Q: What does DD-r2SCANH give for triclinic Au2Tl2I3Br5 (space group P1) (biaxially strained by +1.5% in the (001) plane)?
A: The calculated smallest direct gap is 1.631 eV.

Task: estimate the B1WC result for cubic SrLa2Se4 (space group Fd-3m).
Answer: calculated smallest direct gap 3.248 eV

Q: What does evGW0@r2SCAN give for monoclinic Pb2HgO2I2 (space group C2/m)?
A: The calculated smallest direct gap is 3.159 eV.

Q: What does GW (G₀W₀@HSE06) give for orthorhombic Cd3HgS3Te (space group Pmm2)?
A: The calculated smallest direct gap is 1.131 eV.

Q: What does HISS give for tetragonal sodium gallate (NaGaO2) (space group I-42d)?
A: The calculated smallest direct gap is 5.572 eV.

Task: estimate the N12-SX result for monoclinic Rb2NaInCl4 (space group P2/m).
Answer: calculated smallest direct gap 4.132 eV

Q: What does HISS give for trigonal HfRuI6 (space group P-31m) (biaxially strained by -0.75% in the (0001) plane)?
A: The calculated smallest direct gap is 3.277 eV.

Q: What does HSE06 give for trigonal magnesium orthostannate (Mg2SnO4) (space group P-3m1)?
A: The calculated smallest direct gap is 3.725 eV.

Q: What does DSH give for orthorhombic GaAl2As3 (space group Imm2)?
A: The calculated smallest direct gap is 2.433 eV.

Experimentally, unstrained TeO2 (alpha-TeO2 (paratellurite), P41212) has a smallest direct gap of 3.79 eV (powder, diffuse reflectance spectroscopy).
Q: What does PBEsol give for alpha-TeO2 (space group P41212) (+1.2% uniaxial strain along [100])?
A: The calculated smallest direct gap is 2.960 eV.

Q: What does HSE06 give for trigonal SrPbSO6 (space group P312) (lattice parameters set to SrGeSO6 values)?
A: The calculated smallest direct gap is 4.642 eV.

Task: estimate the WC result for monoclinic Cd3In3P3Se2S (space group Cm).
Answer: calculated smallest direct gap 0.408 eV

Q: What does HSE06 give for hexagonal strontium zinc oxysulfide (SrZnOS) (space group P6_3mc) (lattice parameters set to BaZnOS values)?
A: The calculated smallest direct gap is 3.298 eV.

Q: What does HSE06 give for monoclinic K4H2ClBr (space group P2/m) (at 2 GPa)?
A: The calculated smallest direct gap is 5.065 eV.

Q: What does N12-SX give for rhombohedral magnesium hafnate (MgHfO3) (space group R-3)?
A: The calculated smallest direct gap is 6.927 eV.

Q: What does LDA give for trigonal SrMg2N2 (space group P-3m1) (ε_[1-100] = +1.5%, uniaxial)?
A: The calculated smallest direct gap is 1.775 eV.